First-principles data

Compound; Symmetry; System; Method; Remark; Result; expt.
Al7P2As3Sb2; R3m; -; PET-OMat-S (machine-learned potential); -; "elastic stiffness coefficient c44 31.79 GPa; Hill-averaged Poisson ratio 0.261; Vickers hardness HV from an empirical formula 5.391 GPa; longitudinal sound velocity vl (polycrystalline) 5.633 km/s; polycrystalline transverse sound velocity 3.202 km/s; θD^el 364.9 K"; -
Au8Zn2Mg; C2/m; on the lattice of Au8Zn2Ga; SOGGA11; -; average DOS within approximately ±0.4 eV of the Fermi level 0.264 states/eV per atom; -
Zr3Co2Cu3; P-62m; -; PBEsol; -; average DOS within approximately ±0.2 eV of the Fermi level 0.951 states/eV per atom; -
Zr2GeAs3; P-4m2; -; HSE06; -; average DOS within approximately ±0.2 eV of the Fermi level 0.263 states/eV per atom; -
MgZrIrCo; F-43m; -; PBEsol; -; volume per atom 15.2 A^3/atom; -
AuNi2VS4; P-42m; -; r2SCAN; -; net magnetic moment μ 0.24 μB/atom; -
HfNbV2N4; P4/mmm; -; HSE06; -; calculated band gap Eg 0.00 eV; -
RhNi7; Fm-3m; -; LDA; -; E_f 0.04 eV/atom; -
CsCl-type YSb; -; -; rMS-RPBEl; -; volume per atom 27.4 A^3/atom; YSb (Fm-3m): volume 29.28 Å³/atom (diffraction)
Mn3Fe2Pd; P3m1; -; PET-OMat-S (machine-learned potential); not the ground state; volume per atom 11.7 A^3/atom; -
Zr3SnN; Cmcm; -; r2SCAN; -; θD^el 393.1 K; -
cubic LaTiO3; Pm-3m; -; PET-OMat-S (machine-learned potential); without LO-TO splitting; highest-frequency Γ mode without LO–TO splitting 610 cm^-1; LaTiO3 (Pnma): highest zone-centre phonon 655 cm⁻¹ (300 K, polarized micro-Raman)